DFT results

Task: estimate the r2SCAN+rVV10 result for grossite (CA2).
Answer: average volume per atom 12.3 A^3/atom
Measurements on CaAl4O7 (C2/c) find a volume of 12.42 Å³/atom (295 K, diffraction).

Q: What does G0W0@HSE06 (with r2SCAN's spin-orbit coupling added) give for Hg3Zn2Be5Te10 (C222) (start: HSE06)?
A: The smallest direct quasiparticle gap from G0W0 on top of HSE06, including SOC is 2.24 eV and the minimum direct gap minus fundamental gap (G0W0 on HSE06, with spin-orbit coupling) is 0.05 eV.

Task: estimate the r2SCAN+rVV10 result for GeSb7Te4 (P-3m1).
Answer: shear modulus of elasticity 11 GPa and E-modulus 32 GPa

Q: What does r2SCAN+rVV10 give for CsScSe2 (P63/mmc)?
A: The net magnetic moment μ is 0.00 μ_B/atom.

Q: What does DFT (r2SCAN) give for the (105) surface of TiSi2 (I4/mmm)?
A: The surface energy is 1.31 J m⁻².

Task: estimate the DFT (r2SCAN) result for the (0001) facet of WIr6 (P63/m).
Answer: WF 5.51 eV

Q: What does r2SCANh give for PdTiTa2(PO4)6 (R3)?
A: The theoretical Eg (direct) is 3.21 eV, the theoretical band gap in the presence of spin-orbit coupling is 3.18 eV, the D_calc is 3.97 g/cm^3 and the decomposition energy ΔEd (compound minus competing phases) is -2 meV/atom.

Q: What does DFT (r2SCAN) give for LuGeO3 (P41212)?
A: The D_calc is 7.51 g/cm^3, the decomposition energy ΔEd (compound minus competing phases) is 68 meV/atom and the crystal binding energy relative to isolated atoms is 6.10 eV/atom.

Q: What does DFT (r2SCAN) give for the (001) facet of TaIr4Ge (P21/m)?
A: The WF is 4.93 eV.

Q: What does DFT (r2SCAN) give for TaNb2Ge2C2 (P63/mmc)?
A: The average volume per atom is 14.2 A^3/atom.

Q: What does r2SCAN+rVV10 give for HfSnS4 (P2/m)?
A: The net magnetic moment μ is 0.00 μ_B/atom.

Q: What does DFT (PBEsol) give for V14N15 (P-6m2)?
A: The net magnetic moment μ is 0.00 μ_B/atom.

Task: estimate the DFT (r2SCAN) result for the (211) facet of TiTaOs2 (Fm-3m).
Answer: WF 4.10 eV

Q: What does the study of doping limits (r2SCAN, against HSE06's band edges) give for Rb2NiSe2 (Immm)?
A: The p-type dopability limit above the valence band edge is -0.74 eV, the n-type doping limit below the conduction band minimum is 0.78 eV and the larger of the n-type and p-type doping limits is 0.78 eV.

Task: estimate the DFT (r2SCAN) result for Sc4TiGe3 (P-31m).
Answer: largest atomic magnetic moment 1.00 μ_B, magnetization 0.00 T, abs(P(EF)) 0.00 % and lowest energy among non-FM spin configurations, referenced to FM -4 meV per magnetic atom

Q: What does r2SCAN+rVV10 give for the (211) facet of Mg4NiRh6Bi6 (Im-3m) (treated as non-magnetic)?
A: The surface energy is 1.00 J m⁻².

Task: estimate the r2SCAN+rVV10 result for Hf(BH4)2F2 (Fmm2).
Answer: average volume per atom 9.2 A^3/atom

Q: What does band alignment in G0W0 (on r2SCAN's bands) give for the (0001) facet of Na2Hf(BO3)2 (R-3)?
A: The G0W0 ionization potential of the most stable surface is 6.62 eV and the E_vac − E_CBM (G0W0, most stable face) is -1.39 eV.

Task: estimate the DFT (r2SCAN) result for La5Pb3O (I4/mcm).
Answer: theoretical electronic band gap 0.00 eV

Task: estimate the DFT (r2SCAN) result for KGd2H2S2 (I4/mmm) (remark: the magnetic order is undecided).
Answer: net magnetic moment μ 0.00 μ_B/atom

Q: What does r2SCAN+rVV10 give for Ag4Mg13In2GeTe20 (I-4)?
A: The net magnetic moment μ is 0.00 μ_B/atom.

Q: What does r2SCAN+rVV10 give for SrTh3RuS3 (P4/mmm)?
A: The average volume per atom is 24.4 A^3/atom.

Task: estimate the DFT (r2SCAN) result for the (021) facet of NbMoN3 (Cmcm).
Answer: surface energy 1.71 J m⁻²

Task: estimate the hybrid DFT (HSE06) result for Li4Mg2GeSi3Te4S8 (P1).
Answer: theoretical electronic band gap 2.60 eV